First-principles data

[LC-ωPBE] monoclinic C10H8N2S2 [P21/c, #14], under an applied pressure of 0.5 GPa: calculated minimum direct energy gap = 8.783 eV
[r2SCAN+rVV10] orthorhombic ordered CaS0.25Se0.75 [Cmmm, #65]: calculated minimum direct energy gap = 2.479 eV
[hybrid DFT (HSE06)] orthorhombic Ca2C3 [Pnnm, #58]: calculated minimum direct energy gap = 2.715 eV, reciprocal of the direction-averaged inverse hole effective mass = 1.300 mₑ
[B3LYP] tetragonal CSe2 [P42/mnm, #136], under an applied pressure of 2 GPa: calculated minimum direct energy gap = 2.727 eV
[DFT-LDA] SrIn2As2 [R-3m], on the lattice of SrAl2As2: calculated minimum direct energy gap = 0.314 eV
[v2-sregTM] trigonal ordered Sn0.75Ge0.25Se2 [P-3m1, #164]: calculated minimum direct energy gap = 0.644 eV
[hybrid DFT (HSE06)] triclinic ordered Al0.25Ga0.75P0.25As0.5Sb0.25 [P1, #1]: calculated minimum direct energy gap = 1.425 eV, reciprocal of the direction-averaged inverse hole effective mass = 0.186 mₑ
[r2SCAN+SOC] orthorhombic CsInZnSe2 [Cmme, #67]: calculated minimum direct energy gap = 0.431 eV
[hybrid DFT (HSE06)] monoclinic ordered Cs2Mg0.5Cd0.5Ge [C2/m, #12], in the unit cell of Cs4MgCdPb2: calculated minimum direct energy gap = 0.334 eV
[sX-LDA] AgAuN2O6 [P2], at 4 GPa: calculated minimum direct energy gap = 2.890 eV
[r2SCANh] Al4CO4 [Cmc21], -1% uniaxial strain along [100]: calculated minimum direct energy gap = 5.225 eV, median optical transition energy = 10.59 eV
[HSE06+D3] monoclinic C6H4BrNO [P21/c, #14], under an applied pressure of 2 GPa: calculated minimum direct energy gap = 4.030 eV, reciprocal of the direction-averaged inverse hole effective mass = 3.024 mₑ
[HSEsol] monoclinic ordered Bi2S0.5Te2.5 [Cm, #8]: calculated minimum direct energy gap = 0.817 eV
[CAM-B3LYP] tetragonal K3SeO4F [I4/mcm, #140]: calculated minimum direct energy gap = 9.382 eV
[GFN1-xTB (tight binding)] trigonal B5AlP5As [P3m1, #156], [11-20] axis strained uniaxially by +3%: calculated minimum direct energy gap = 0.561 eV
[DD-PBE0] orthorhombic CO2 [Cmce, #64], under an applied pressure of 0.5 GPa: calculated minimum direct energy gap = 12.43 eV
[GW (G0W0 from r2SCAN)] 2H delafossite YCuO2, biaxial ε_∥ = -1.5%, (0001) plane: calculated minimum direct energy gap = 3.728 eV, median optical transition energy = 7.902 eV
[hybrid DFT (HSE06)] orthorhombic C26H18N4Ni [Cmc21, #36]: calculated minimum direct energy gap = 2.247 eV
[GW (G0W0 from r2SCAN)] CsCl-type CsBr [Pm-3m], -0.8% biaxial strain in the (110) plane: calculated minimum direct energy gap = 6.990 eV; vs observed: unstrained CsBr (Pm-3m): band gap 7.3 eV
[hybrid DFT (HSE06)] body-centered cubic Ag3PO4, under uniaxial strain of +1.6% in the [001] direction, other dimensions fixed: calculated minimum direct energy gap = 1.892 eV, median optical transition energy = 10.53 eV, E_strain = 0.801 meV per atom, tension-positive uniaxial stress = 1.535 GPa
[hybrid DFT (HSE06)] Li2HPS4 [P1]: calculated minimum direct energy gap = 3.776 eV
[DFT (r2SCAN)] tetragonal SrLa2Te2F4 [I4/mmm, #139], under uniaxial strain of +2% in the [001] direction, other dimensions fixed: calculated minimum direct energy gap = 1.230 eV
[r2SCAN+D3(BJ)] rhombohedral C3H12InN [R3m, #160]: calculated minimum direct energy gap = 5.554 eV
[rVV10] triclinic C7H16F3NO3S [P-1, #2], under an applied pressure of 1 GPa (remark: doubtful: the cell isn't fully relaxed): calculated minimum direct energy gap = 6.104 eV
[PBE0] anosovite-type Ta3N5, [001], [010] shear strain component = +2.25%: calculated minimum direct energy gap = 3.090 eV
[hybrid DFT (HSE06)] PtZrTiSe6 [Cm], on the lattice of HfZrTiSe6: calculated minimum direct energy gap = 1.078 eV
[SCAN0] C12H4N2Se2 [P-1]: calculated minimum direct energy gap = 1.776 eV
[HSE06@PBE] cubic Ge2SiN4 [Fd-3m, #227], biaxial ε_∥ = -1.5%, (001) plane: calculated minimum direct energy gap = 2.837 eV
[DFT (r2SCAN)] monoclinic K2PbBr4 [C2/m, #12]: calculated minimum direct energy gap = 3.466 eV
[DFT-LDA] monoclinic Sn3O4 [P21/c, #14], [001] axis strained uniaxially by +0.75%: calculated minimum direct energy gap = 2.137 eV
[LDA (VWN)] cubic Xe [Fm-3m, #225]: calculated minimum direct energy gap = 5.813 eV; vs observed: Xe (solid, Fm-3m): band gap 9.28 eV (exciton absorption spectrum)
[GW (G0W0 from r2SCAN)] SrCaZr2O6 [P4/mmm]: calculated minimum direct energy gap = 5.305 eV, median optical transition energy = 10.17 eV